DFT-r2SCAN run on Li7BaZn intermetallic (P4/mmm) finished: mean atomic volume = 24.7 Å^3/atom
r²SCAN+rVV10 run on CsTaCl6 (R-3) finished: mean atomic volume = 28.2 Å^3/atom
DFT-PBEsol run on Zr2Co intermetallic (I4/mcm) finished: mean atomic volume = 17.6 Å^3/atom [experiment: volume 18.62 Å³/atom (diffraction)]
r²SCAN+rVV10 run on ZrRhPb (P-62m) finished: mean atomic volume = 19.6 Å^3/atom
rev-vdW-DF2 run on LiYCSe (C2/m) finished: mean atomic volume = 17.5 Å^3/atom
r²SCAN+rVV10 run on Rb5Ag3Cr4O16 (P-3m1) finished: mean atomic volume = 15.8 Å^3/atom
DFT-PBEsol run on bismuth thorium nitride BiTh2N2 (I4/mmm) finished: mean atomic volume = 22.6 Å^3/atom [experiment: volume 22.62 Å³/atom (diffraction)]
DFT-r2SCAN run on Tl2TeCl6 (Fm-3m) finished: mean atomic volume = 29.1 Å^3/atom [experiment: volume 28.68 Å³/atom (diffraction)]